First-principles data

formula & symmetry & case & expt. & functional & remark & result \\
\hline
trigonal HfZr$_3$Se$_6$Te$_2$ & P3m1 & phosphorus dopant on a selenium site (site 2 of 6), 1 in 18 & - & DFT-r2SCAN & - & D(E) averaged from about 0.4 eV below to about 0.4 eV above E$_F$ 0.140 states/eV per atom \\
NbRu2Al & Fm-3m & Ga substituting for Ru, 1 in 16 & - & OFR2 & - & D(E) averaged from about 0.4 eV below to about 0.4 eV above E$_F$ 0.382 states/eV per atom \\
tetragonal Sr$_2$Zn$_3$Ga$_4$Ge & P$\bar{4}$m2 & - & - & N12 & - & D(E) averaged from about 0.4 eV below to about 0.4 eV above E$_F$ 0.325 states/eV per atom \\
orthorhombic B$_5$N$_4$As & Imm2 & aluminum dopant on a boron site (next to 3 N), 1 in 25 & - & HISS & doubtful: the cell isn't fully relaxed & D(E) averaged from about 0.4 eV below to about 0.4 eV above E$_F$ 0.001 states/eV per atom \\
C40 TaSi$_2$ & - & - & shear modulus = 151 GPa (295 K, resonant ultrasound spectroscopy), Young's modulus = 359 GPa (295 K, resonant ultrasound spectroscopy), C11 = 375.3 GPa (resonant ultrasound spectroscopy), C12 = 78.4 GPa (resonant ultrasound spectroscopy), C13 = 90.1 GPa (resonant ultrasound spectroscopy) & HSEsol & - & D(E) averaged from about 0.4 eV below to about 0.4 eV above E$_F$ 0.239 states/eV per atom; modulus of rigidity (Hill average) 165.8 GPa; Hill-averaged Young's modulus 393.6 GPa; elastic tensor component C$_{11}$ 408.8 GPa; elastic tensor component C$_{12}$ 88.28 GPa; elastic tensor component C$_{13}$ 94.43 GPa \\
famatinite Cu$_3$SbS$_4$ & - & niobium dopant on an antimony site, 1 in 4 & - & DFT-r2SCAN & doubtful: the average over energy may be far from the value at the Fermi level itself, and can even change the other way & D(E) averaged from about 0.4 eV below to about 0.4 eV above E$_F$ 0.241 states/eV per atom \\
Nb4Sn3 & I4/mmm & neutral Nb vacancy (10-fold site), 35-atom cell & - & r2SCAN+SOC & - & D(E) averaged from about 0.4 eV below to about 0.4 eV above E$_F$ 0.546 states/eV per atom \\
cubic ScIrCoIn & F$\bar{4}$3m & hafnium dopant on a scandium site, 1 in 8 & - & DFT-HSE06 & - & D(E) averaged from about 0.4 eV below to about 0.4 eV above E$_F$ 0.439 states/eV per atom \\